Task: estimate the GGA-PBE result for ordered FeGe0.25Si0.75 [R3] ((0001) in-plane biaxial strain of +1%).
Answer: volume per atom 11.6 A^3/atom

Q: What does GGA-PBEsol give for BiAlO3 [R3m]?
A: The m_e* is 0.30 m₀.

Task: estimate the r²SCAN result for Re2AgGa [P4/mmm] (at 2 GPa).
Answer: cell length a 2.981 Å, length of lattice vector c 6.666 Å, density 15.42 g/cm^3, average nearest-neighbor distance 2.629 Å, shortest center-to-vertex distance in the Ga coordination polyhedron 2.565 Å and distance from gallium to the furthest atom in its first coordination sphere 2.565 Å

Task: estimate the r²SCAN+D3(BJ) result for SnCl4 [P2/c] ((001) in-plane biaxial strain of +2.4%).
Answer: volume per atom 27.6 A^3/atom

Task: estimate the r²SCAN result for CuIn2 [P-3m1] (at 4 GPa).
Answer: volume per atom 19.4 A^3/atom

Q: What does r²SCAN give for a two-dimensional structure of NiFePBr (-1.6% in-plane uniaxial strain perpendicular to the shortest lattice vector) (remark: doubtful)?
A: The WF is 4.89 eV.

Task: estimate the GGA-PBE result for Co3NiSi8 [C2/m] (+2.4% equibiaxial strain in (100), other strain components zero).
Answer: calculated band-gap energy 0.00 eV

Task: estimate the GGA-PBE result for TiVO4 [Cm] (-1.2% biaxial strain in the (010) plane) (remark: doubtful: the gap is so narrow that the bands may be crossed or inverted).
Answer: calculated band-gap energy 0.12 eV

Task: estimate the PET-OMat-S (machine-learned potential) result for Mn5Si3 [P63/mcm] ((0001) in-plane biaxial strain of +1.5%).
Answer: strain energy E_s 4.917 meV/atom and average in-plane stress (tensile positive) 4.188 GPa

Q: What does PET-OMat-S (machine-learned potential) give for ScBi2FeO6 [R3] ((0001) in-plane biaxial strain of +2.25%) (remark: not the ground state)?
A: The strain energy E_s is 11.25 meV/atom and the average in-plane stress (tensile positive) is 5.669 GPa.

Experimentally, LaH2 (Fm-3m) has a volume of 15.00 Å³/atom (diffraction).
Q: What does GGA-PBEsol give for LaH2 [P42/mnm]?
A: The volume per atom is 15.9 A^3/atom.

When HgS (cinnabar, P3121) is measured, the longitudinal speed of sound is 2.4 km/s and the transverse speed of sound is 1.27 km/s. When HgS (phase not stated) is measured, the Debye temperature is 152 K (calorimetric, extrapolated to 0 K).
Task: estimate the SevenNet-0 (machine-learned potential) result for beta-HgS.
Answer: isotropic aggregate V_P 2.809 km s⁻¹, transverse elastic wave velocity in the polycrystal 1.083 km s⁻¹ and θ_D from the mean sound velocity 121.7 K

Q: What does HSE give for Cs3P [Fm-3m] (at 2 GPa)?
A: The calculated lowest direct bandgap is 1.763 eV.

Q: What does HSE give for HfZrTi2O8 [P422] (-1.5% uniaxial strain along [110])?
A: The calculated lowest direct bandgap is 4.619 eV.

Task: estimate the GGA-PBEsol result for Na5LiF6 [P-3m1] (remark: doubtful: it includes the strain energy of another functional's geometry).
Answer: E_form -2.71 eV per atom

Task: estimate the GGA-PBEsol result for SnZnTe2 [R-3m].
Answer: density of states N(E) averaged over approximately E_F ± 0.2 eV 0.293 states/eV per atom, average v_F 7.252 10⁵ m/s, G_H 22.08 GPa, polycrystalline Young's modulus (Hill) 58.23 GPa, elastic constant C11 78.52 GPa and elastic constant C12 38.51 GPa

Q: What does GGA-PBEsol give for La2ScGaO6 [P4/mmm]?
A: The E_form is -3.08 eV per atom.

Q: What does DFT-LDA give for YCoO3 [R-3c]?
A: The cell length a is 5.287 Å, the length of lattice vector c is 12.00 Å, the density is 6.718 g/cm^3 and the average nearest-neighbor distance is 1.942 Å.

Q: What does GGA-PBE give for Pd2GeBi [Cm] (at 5 GPa)?
A: The distance from germanium to the furthest atom in its first coordination sphere is 2.935 Å and the (V − V_0)/V_0 is -4.434 %.

Task: estimate the HSE06@PBE result for SnSi2O6 [C222] (+1.6% equibiaxial strain in (001), other strain components zero).
Answer: calculated lowest direct bandgap 5.050 eV

Task: estimate the GGA-PBE result for W2MoO9 [Cmmm] ((100) in-plane biaxial strain of +0.8%).
Answer: calculated band-gap energy 0.25 eV

Task: estimate the SevenNet-0 (machine-learned potential) result for ordered Mg0.5Zn0.5Si2O5 [Amm2] (remark: without LO-TO splitting).
Answer: highest optical phonon frequency at Γ 884 1/cm

Task: estimate the GFN1-xTB (tight binding) result for Ge5Sn [P2/m].
Answer: volume per atom 25.5 A^3/atom

Q: What does SevenNet-l3i5 (machine-learned potential) give for AgAuCd2Bi2 [R3m] ((0001) in-plane biaxial strain of -1%)?
A: The strain energy E_s is 0.536 meV/atom and the average in-plane stress (tensile positive) is -0.333 GPa.